{"formula": "BeGa2O4", "sg": "R-3", "xc": "r2SCAN", "V/N [Å³ per atom]": 11.1}
{"formula": "Co2Pt", "sg": "Pnma", "xc": "r2SCAN", "V/N [Å³ per atom]": 12.5}
{"formula": "MgPtSn2", "sg": "Cmcm", "xc": "r2SCAN", "V/N [Å³ per atom]": 21.4}
{"formula": "half-Heusler MgPdSb", "sg": "F-43m", "xc": "r2SCAN", "V/N [Å³ per atom]": 20.8}
{"formula": "Ga2Ge2Se5", "sg": "Pna21", "xc": "r2SCAN", "V/N [Å³ per atom]": 26.3}
{"formula": "Ag2CdSnTe4", "sg": "I-4", "xc": "r2SCAN+rVV10", "V/N [Å³ per atom]": 33.3}
{"formula": "half-Heusler NdPdBi", "xc": "r2SCAN", "V/N [Å³ per atom]": 26.4}
{"formula": "Fe2IrSi", "sg": "F-43m", "xc": "r2SCAN", "V/N [Å³ per atom]": 12.2}
{"formula": "Ag2MgGeO4", "sg": "I-4", "xc": "HSE06", "V/N [Å³ per atom]": 13.9}
{"formula": "NbMoO4", "sg": "Cmmm", "xc": "r2SCAN", "V/N [Å³ per atom]": 11.8}
{"formula": "AgCd2AlS4", "sg": "I-42m", "xc": "r2SCAN", "V/N [Å³ per atom]": 23.3}
{"formula": "ordered Sr0.5Ca0.5O", "sg": "P4/mmm", "xc": "r2SCAN0", "V/N [Å³ per atom]": 15.4}
{"formula": "CuNiF6", "sg": "R-3", "xc": "r2SCAN", "V/N [Å³ per atom]": 10.8}
{"formula": "β′-AgZn", "sg": "Pm-3m", "xc": "r2SCAN", "V/N [Å³ per atom]": 15.5, "lab value": "volume 15.72 Å³/atom (diffraction)"}
{"formula": "CdP2 (cadmium diphosphide)", "sg": "P63/mmc", "xc": "optB86b-vdW", "V/N [Å³ per atom]": 21.4, "lab value": "CdP2 (Pna21): volume 23.07 Å³/atom (diffraction)"}
{"formula": "Ba2NiRuO6", "sg": "P-3m1", "xc": "r2SCAN", "V/N [Å³ per atom]": 13.1}
{"formula": "Y2ZrPd3Al3", "sg": "Amm2", "xc": "r2SCAN", "V/N [Å³ per atom]": 19.1}
{"formula": "antiperovskite Co3CuN", "xc": "r2SCAN", "V/N [Å³ per atom]": 10.3}
{"formula": "CaZr2Ir2", "sg": "I4/mmm", "xc": "r2SCAN", "V/N [Å³ per atom]": 19.9}
{"formula": "ordered AlSb0.5P0.5", "sg": "I-42d", "xc": "r2SCAN", "V/N [Å³ per atom]": 24.6}
{"formula": "CuBeGaSe3", "sg": "I-42d", "xc": "r2SCAN", "V/N [Å³ per atom]": 20.2}
{"formula": "Y2Co3", "sg": "Cmce", "case": "spin-unpolarized", "xc": "r2SCAN+rVV10", "V/N [Å³ per atom]": 16.7}
{"formula": "Ba2VN3", "sg": "Cmce", "xc": "r2SCAN", "V/N [Å³ per atom]": 18.4}
{"formula": "YScSe2", "sg": "R3m", "xc": "r2SCAN+rVV10", "V/N [Å³ per atom]": 22.1}